The (100) surface of CN3Ta2W2 (space group Imm2) (5.8-Å-thick slab) was studied in DFT-PBEsol, where its calculated band gap equals 0.00 eV.
Within vdW-DF-cx, the (100) surface of tetragonal hafnium(IV) oxide (7.1-Å-thick slab) is found to have an ionization potential of 5.73 eV.
AlBi2O6Ru (space group R-3) was studied in DFT-r2SCAN (remark: doubtful), where its density of states within about 0.4 eV of the Fermi level equals 0.302 states/eV per atom and its spin polarisation near the Fermi level equals -91.26 %.
rock-salt hafnium(III) nitride was studied in AM05, where its calculated band gap equals 0.00 eV. Experiment gives it a band gap of 0 eV (a metal, no gap).
Within DFT-PBEsol, the (11-20) surface of WP (space group P-6m2) (9.6 Å film) is found to have a mean distance to the nearest neighbour of 2.421 Å, a distance between the film's outermost nuclei of 8.469 Å and a shortest distance between two atoms of 2.364 Å.
AsGaIn2Sb2 (space group Imm2) was studied in HSE06+D3(BJ) (remark: doubtful: the step to a band edge, which was taken from another method's bands, may not hold here), where its calculated band gap equals 0.00 eV.
Within DFT-PBE, the (11-20) surface of wurtzite cadmium monosulfide (8.4-Å-thick slab) is found to have a mean distance to the nearest neighbour of 2.500 Å, a distance between the film's outermost nuclei of 6.589 Å and a shortest distance between two atoms of 2.471 Å.
Sr on the K site in KLaO6Ti2 (space group P4/mmm) (1/4 substitution) was studied in DFT-PBEsol (remark: doubtful: it includes the strain energy of another functional's geometry), where its substitution energy equals -2.19 eV.
Within optB88-vdW, the neutral Ti vacancy in N2TiZr (space group R-3m) (28-atom host supercell) is found to have a density of states within about 0.4 eV of the Fermi level of 0.303 states/eV per atom.
Within DFT (LDA), SrPtAs (space group P63/mmc) is found to have a lattice constant a of 4.213 Å, a lattice constant c of 8.775 Å, a density of 8.805 g/cm³, a mean distance to the nearest neighbour of 2.714 Å and a shortest distance between two atoms of 2.433 Å. Measurements on SrPtAs (P63/mmc) find a = 4.244, c = 8.989 Å (powder X-ray diffraction).
The (001) surface of rock-salt lanthanum monoselenide (15.3-Å-thick slab) was studied in PBE+D4 (remark: doubtful: it includes the strain energy of another functional's geometry), where its surface energy equals 0.66 J/m2.
Ag on the Ni site (site 2 of 3) in Ni3PtSi4 (space group Pm) (1/12 substitution) was studied in r2SCAN+rVV10, where its substitution energy equals 2.68 eV.
Within DFT-r2SCAN, the (110) surface of silicon(IV) selenide (space group I-42d) (10.0-Å-thick slab) is found to have a calculated smallest direct gap of 2.249 eV.
elemental silicon (space group C2/m) was studied in PET-OMAD-S (machine-learned potential), where its volume equals 20.8 Å³/atom. Experimentally, Si (Fd-3m) has a volume of 20.02 Å³/atom (298 K, diffraction).
The (110) surface of CoCuNi (space group Imm2) (10.1-Å-thick slab) was studied in optB88-vdW, where its surface energy equals 2.15 J/m2.
Within MACE-MPA-0 (machine-learned potential), the (0001) surface of Mn3Sn (space group P6_3/mmc) (8.5-Å-thick slab) is found to have a surface energy of 1.22 J/m2.
Within DFT-PBEsol, RuIr (space group P-6m2) is found to have a density of states within about 0.2 eV of the Fermi level of 0.886 states/eV per atom and a mean Fermi velocity of 5.509 10⁵ m/s.
Within vdW-DF-cx, an isolated sheet of MoSSe (space group P-3m1) (2-layer stack) (remark: doubtful) is found to have an ionization potential of 5.81 eV.
The (010) surface of SiGe (space group Pmm2) (21.8 Å film, hydrogen-capped) was studied in HSE06@PBE, where its ionization potential equals 4.82 eV.
Within DFT-PBEsol, the (010) surface of GeSiTi (space group Fdd2) (8.6-Å-thick slab) is found to have a density of states within about 0.2 eV of the Fermi level of 0.857 states/eV per atom.
Within PBE+D3(BJ), an isolated sheet of 3R-niobium(IV) sulfide (1-layer) is found to have a cleavage energy of 0.54 J/m2.
Within DFT-PBE, N2OTi2 (space group Cmc2_1) (remark: without LO-TO splitting) is found to have a highest zone-center phonon of 847 cm-1.
InGa3Al4N8 (space group P1) was studied in SevenNet-l3i5+D3(BJ) (machine-learned potential), where its energy of mixing from GaAlN2 and InAlN2 in the Cm structure equals 13.55 meV/atom.
Within PBE+rVV10L, an isolated sheet of AlInSe2 (remark: doubtful) is found to have an ionization potential of 5.96 eV.